Computed values

When α-sodium trioxovanadate(V) is calculated with r2SCAN, the spontaneous electric polarisation (P_s) is 0.0 μC cm⁻². We ran r2SCAN+rVV10 on PtCr2O8 [C2/m] and found that its vibrational Helmholtz free energy at 50 K is 81 meV atom⁻¹, its vibrational Helmholtz free energy at 100 K is 79 meV atom⁻¹, its vibrational Helmholtz free energy at 200 K is 70 meV atom⁻¹, its vibrational Helmholtz free energy at 298 K is 55 meV atom⁻¹, its vibrational Helmholtz free energy at 600 K is -26 meV atom⁻¹ and its vibrational Helmholtz free energy at 1000 K is -187 meV atom⁻¹. We ran r2SCAN on gamma-tantalum oxide nitride and found that its average self-force constant of Ta is 451 N/m, its average self-force constant of O is 221 N/m and its average self-force constant of N is 301 N/m. We ran r2SCAN on NiAs-type cobalt monoantimonide and found that its Co root mean square displacement (1D RMSD) at 298 K is 0.074 Å and its Sb root mean square displacement (1D RMSD) at 298 K is 0.071 Å. We ran HSE06 + spin-orbit coupling on Rb3Au3Sb2 [R-3m] and found that its S_undoped(900 K) is -349 uV/K. We ran r2SCAN+U on triclinic nickel(II) metavanadate and found that its net magnetic moment μ is 0.22 μB/atom. When CaMgTi2O6 [R3] is calculated with r2SCAN (remark: signs depend on the cell's orientation), the piezoelectric strain coefficient d11 is 3.2 pC/N, the piezoelectric strain coefficient d14 is -0.5 pC/N, the piezoelectric strain coefficient d15 is -4.2 pC/N, the piezoelectric strain coefficient d22 is -0.7 pC/N, the piezoelectric strain coefficient d31 is 0.1 pC/N and the piezoelectric strain coefficient d33 is -3.5 pC/N. We ran r2SCAN and r2SCAN+rVV10 on ordered GeSe0.5S0.5 [Pmc2_1] and found that its highest LO frequency of the IR-active modes is 323 cm^-1. When electrons in K3Cu3As2 [R-3m] is calculated with r2SCAN + spin-orbit coupling, the Seebeck coefficient α for a doping density of 1e+18/cm³ at 600 K is -629 uV/K, the Seebeck coefficient α for a doping density of 1e+19/cm³ at 600 K is -432 uV/K, the Seebeck coefficient α for a doping density of 1e+20/cm³ at 600 K is -240 uV/K and the Seebeck coefficient α for a doping density of 1e+21/cm³ at 600 K is -89 uV/K. We ran r2SCAN on YSc3(BO3)4 [P-1] (for T = 600 K) and found that its phonon frequency at which cumulative κ_lat reaches 50% of the total is 97 cm^-1 and its phonon frequency at which cumulative κ_lat reaches 90% of the total is 283 cm^-1. When Sr2GeTe2S2 [P2_1/m] is calculated with HSE06 + spin-orbit coupling, the electrical conductivity per relaxation time σ/τ of the undoped material in its most conductive direction at 600 K is 0.00047 ×10¹⁸ per Ω m s, the electrical conductivity per relaxation time σ/τ of the undoped material in its most conductive direction at 900 K is 0.022 ×10¹⁸ per Ω m s, the electrical conductivity divided by relaxation time (undoped, second-best conducting axis, 600 K) is 0.00024 ×10¹⁸ per Ω m s, the electrical conductivity divided by relaxation time (undoped, second-best conducting axis, 900 K) is 0.010 ×10¹⁸ per Ω m s, the σ_3/τ (undoped, 600 K) is 0.00010 ×10¹⁸ per Ω m s and the σ_3/τ (undoped, 900 K) is 0.0043 ×10¹⁸ per Ω m s. In the lab, Ni3TeO6 (R3) shows a formation enthalpy of -1265 kJ/mol, or -1.311 eV/atom (powder, 298 K, transpiration vapour pressure). When Ni3TeO6 [R3] is calculated with r2SCAN+U, the formation energy from the elements is -1.26 eV per atom.